First-principles data

compound & space group & system & functional & remark & result & measured \\
\hline
ordered GaTe$_{0.25}$Se$_{0.25}$S$_{0.5}$ & P3m1 & - & HSE06@PBE & - & theoretical band gap 0.85 eV & - \\
Y2Ga3Al3N8 & Pm & on the lattice of In2Ga3Al3N8 & GGA-PBEsol & - & mean electron effective mass 0.25 electron masses & - \\
Al2SeS & P-6m2 & - & DFT-LDA & - & hole mass (harmonic mean over directions) 0.468 m_e; shear modulus (Hill average) 19.89 GPa; Young's modulus (Hill average) 49.90 GPa; elastic constant C11 108.5 GPa; elastic constant C12 28.82 GPa & - \\
Ni7Si4 & P-6m2 & -0.5% biaxial strain in the (0001) plane & DFT-LDA & - & volume 10.8 Å³ per atom & - \\
HfZr$_2$TiO$_8$ & P$\bar{4}$2m, no. 111 & - & GGA-PBE & - & theoretical band gap 3.36 eV & - \\
B2 YAu & - & - & r²SCAN & - & volume 23.1 Å³ per atom & volume = 22.54 Å³/atom (diffraction) \\
MoReS3Se & P3m1 & - & vdW-DF-C09 & - & density of states within about 0.2 eV of the Fermi level 0.561 states/eV per atom; spin polarisation near the Fermi level 6.70 %; largest spin moment on one atom 0.236 μB & - \\
TiNb$_3$ & P2/m, no. 10 & - & GGA-PBEsol & - & mean distance from the Ti site to its 14 nearest neighbours 2.996 Å & - \\
silver tetraiodomercurate (Ag$_2$HgI$_4$) & I$\bar{4}$, no. 82 & +2.4% (001) biaxial strain & GFN1-xTB (tight binding) & - & energy relative to the unstrained cell 2.887 meV/atom; mean in-plane stress, positive in tension 0.497 GPa & - \\
silver (Ag) & - & under an applied pressure of 7.5 GPa & GGA-PBE & - & lattice constant a 4.053 Å; density 10.76 g/cm³; mean distance to the nearest neighbour 2.866 Å; shortest distance from Ag to its first shell of neighbours 2.866 Å; longest distance from Ag to its first shell of neighbours 2.866 Å; change in volume -6.639 % & Ag (Fm-3m) at ambient pressure: density = 10524 kg/m³ (293 K); Ag (fcc, Fm-3m) at ambient pressure: a = 4.09 Å (300 K, derived from recommended density) \\
wurtzite magnesium telluride & - & - & r²SCAN & - & theoretical band gap 3.22 eV & band gap = 3.49 eV (β, wurtzite, direct) \\
BaSrCuO$_3$ & Imm2, no. 44 & -1.5% (001) biaxial strain & SevenNet-l3i5 (machine-learned potential) & - & volume 16.0 Å³ per atom & - \\
ordered Mg$_{0.5}$Zn$_{0.5}$O & Cm, no. 8 & under an applied pressure of 3 GPa & MACE-MPA-0 (machine-learned potential) & - & lowest optical phonon at the zone centre (negative if imaginary) 107.1 cm⁻¹ & - \\
cubic zirconia & Fm$\bar{3}$m, no. 225 & - & vdW-DF-cx & without LO-TO splitting & highest zone-center phonon frequency 570 cm⁻¹ & ZrO2 (monoclinic, P21/c): highest zone-centre phonon = 753 cm⁻¹ (powder, Raman spectroscopy) \\
tin(II) bromide (SnBr$_2$) & - & two-dimensional structure & PW91 & - & electron affinity 4.39 eV & - \\
In$_4$Te$_2$SeS & P3m1, no. 156 & - & PBE+D3(BJ) & doubtful: the gap is so narrow that the bands may be crossed or inverted & theoretical smallest direct gap 0.141 eV & - \\